CdMg3O4 [P2/m] | DFT (PBE) | formation energy: -2.19 eV/atom
Cr2SbTe [P-6m2], -2.4% biaxial strain in the (0001) plane | r2SCAN meta-GGA | strain normal to the (0001) plane: 2.318 %
Ga3AlAs3Bi [Amm2] | GFN1-xTB (tight binding) | volume: 26.8 Å³/atom
La2MoSbSe2 [P-4m2] | MACE-MPA-0 (machine-learned potential) | volume: 26.7 Å³/atom
NbTaY2O8 [C222], under 3 GPa | PET-OMAD-S+D3(BJ) (machine-learned potential) | volume: 14.1 Å³/atom
orthorhombic ZnGeN2 | r2SCAN meta-GGA | calculated smallest direct gap: 2.182 eV; vs experimental value: band gap 3.4 eV (beta-NaFeO2-type orthorhombic, powder, UV-vis diffuse reflectance)
SnZrBa2O6 [P4/mmm] | DFT (PBEsol) | volume: 14.4 Å³/atom
B2 NiAl [Pm-3m], +2% uniaxial strain along [111], other dimensions held | DFT (PBE) | lowest optical phonon at the zone centre (negative if imaginary): 261.4 cm⁻¹
rhombohedral GeSe [R3m] | GW (G0W0 from PBE) | calculated smallest direct gap: 0.547 eV; vs experimental value: GeSe (Pnma): smallest direct gap 1.15 eV (single crystal, room-temperature absorption)
LaY4P5 [R-3m] | DFT (PBE) | density of states within about 0.2 eV of the Fermi level: 0.112 states/eV per atom
SnPbAg2Te4 [I-4] | PET-OMAD-S (machine-learned potential) (remark: without LO-TO splitting) | highest zone-center phonon frequency: 166 cm-1
Ge8Se7Te [C2/m] | PET-OMAD-S (machine-learned potential) | lowest optical phonon at the zone centre (negative if imaginary): -84.99 cm⁻¹
rock-salt ScSe, +1.6% [111] uniaxial strain | r2SCAN meta-GGA (remark: without LO-TO splitting) | highest zone-center phonon frequency: 236 cm-1
TiZrSrBaO6 [Pmm2], +1.5% axial strain along [001] at fixed cross-section | HSE06 hybrid DFT | calculated smallest direct gap: 4.016 eV
Cu5Ni [P4/mmm], +1% [100] uniaxial strain | DFT (PBE) | density of states within about 0.2 eV of the Fermi level: 0.478 states/eV per atom | energy relative to the unstrained cell: 0.680 meV/atom | uniaxial stress, positive in tension: 1.370 GPa
AlTi6SiC4 [P-6m2], under 2 GPa | optB88-vdW | density of states within about 0.4 eV of the Fermi level: 0.315 states/eV per atom